Formula; Symmetry; Case; Method; Result; measured
monoclinic InS3Sc; P2_1/m; +1.5% uniaxial strain along [010]; HSE06+D3; "lattice constant a 6.455 Å; cell length b 3.905 Å; unit-cell edge length c 9.999 Å; density 3.415 g/cc; avg. NN distance rNN 2.461 Å; minimum distance from In to its nearest neighbors 2.382 Å"; -
L12 NbRh3; -; -3% biaxial strain in the (111) plane; DFT (r2SCAN); "lattice constant a 3.812 Å; density 12.06 g/cc; avg. NN distance rNN 2.652 Å; minimum distance from Nb to its nearest neighbors 2.652 Å; largest Nb–ligand distance in the first coordination shell 2.738 Å; εzz (z normal to the (111) plane) 1.678 %"; unstrained NbRh3 (Pm-3m): a = 3.865 Å (diffraction)
monoclinic In4Sn; C2/m; -0.75% biaxial strain in the (001) plane; DFT (r2SCAN); "lattice constant a 5.548 Å; cell length b 3.464 Å; unit-cell edge length c 13.65 Å; density 7.320 g/cc; avg. NN distance rNN 3.259 Å; minimum distance from In to its nearest neighbors 3.251 Å"; -
tetragonal IrNi4PtRu2Si4; I4mm; -; DFT (r2SCAN); "lattice constant a 4.942 Å; unit-cell edge length c 12.07 Å; average distance from Pt to its 13 nearest neighbors 2.753 Å; average distance from Ir to its 13 nearest neighbors 2.746 Å"; -
ZrRuCoSi2; I-4m2; -; DFT (r2SCAN); "lattice constant a 3.884 Å; unit-cell edge length c 9.581 Å; density 7.065 g/cc; avg. NN distance rNN 2.430 Å"; -
monoclinic O4ScV; P2/c; -; DFT (r2SCAN); "lattice constant a 4.750 Å; cell length b 5.250 Å; unit-cell edge length c 4.947 Å; density 4.337 g/cc; avg. NN distance rNN 1.822 Å; β angle of the conventional unit cell 96.96 deg"; O4ScV (I41/amd): density 3600 kg/m³
brownmillerite Sr2In2O5; Ima2; -; DFT (r2SCAN); "lattice constant a 15.86 Å; cell length b 6.067 Å; unit-cell edge length c 5.837 Å; density 5.735 g/cc; avg. NN distance rNN 2.164 Å; minimum distance from In to its nearest neighbors 2.026 Å"; a = 15.84, b = 6.049, c = 5.81 Å (diffraction, on the paper's own axes)
orthorhombic GaTaV; Imma; +1% biaxial strain in the (100) plane; DFT (r2SCAN); "lattice constant a 4.902 Å; cell length b 5.100 Å; unit-cell edge length c 7.327 Å; density 10.94 g/cc; avg. NN distance rNN 2.636 Å; minimum distance from V to its nearest neighbors 2.451 Å"; -
orthorhombic Al3Ga2N5; Imm2; at 15 GPa; DFT (r2SCAN); "lattice constant a 3.063 Å; cell length b 15.32 Å; unit-cell edge length c 4.321 Å; density 4.757 g/cc; avg. NN distance rNN 1.859 Å; minimum distance from N to its nearest neighbors 1.845 Å"; -
trigonal AlGaInN3; P3m1; at 5 GPa; DFT (r2SCAN); "lattice constant a 3.232 Å; unit-cell edge length c 8.018 Å; density 5.804 g/cc; avg. NN distance rNN 1.925 Å; minimum distance from In to its nearest neighbors 2.071 Å; largest In–ligand distance in the first coordination shell 2.164 Å"; -
Hf2SnS3Se3; P3m1; -; r²SCAN+D3(BJ); "lattice constant a 3.701 Å; unit-cell edge length c 18.17 Å; density 6.231 g/cc; avg. NN distance rNN 2.608 Å; minimum distance from S to its nearest neighbors 2.543 Å; largest S–ligand distance in the first coordination shell 2.581 Å"; -
IrAlO4; I41md; -; DFT (r2SCAN); "lattice constant a 6.255 Å; unit-cell edge length c 5.965 Å; density 8.058 g/cc; avg. NN distance rNN 1.885 Å"; -
triclinic AlGaIn2Se6; P1; at 6 GPa; DFT (r2SCAN); "lattice constant a 6.589 Å; cell length b 6.623 Å; unit-cell edge length c 6.649 Å; density 5.534 g/cc; avg. NN distance rNN 2.378 Å; minimum distance from Al to its nearest neighbors 2.293 Å"; -
rhombohedral I6InNa2Sb; R3; -; DFT (r2SCAN); "lattice constant a 8.012 Å; unit-cell edge length c 22.27 Å; density 4.200 g/cc; avg. NN distance rNN 3.113 Å; average distance from I to its 4 nearest neighbors 3.237 Å"; -
orthorhombic As4MgNa2Rb2Zn3; Fmm2; -; hybrid DFT (HSE06); "lattice constant a 8.552 Å; cell length b 8.621 Å; unit-cell edge length c 16.64 Å; density 3.991 g/cc; avg. NN distance rNN 2.810 Å; minimum distance from Na to its nearest neighbors 3.054 Å"; -
monoclinic BrH4ILiNaO2; Pm; at 2 GPa; DFT (r2SCAN); "lattice constant a 5.344 Å; cell length b 4.229 Å; unit-cell edge length c 6.432 Å; density 3.117 g/cc; avg. NN distance rNN 1.500 Å; minimum distance from Li to its nearest neighbors 1.949 Å"; -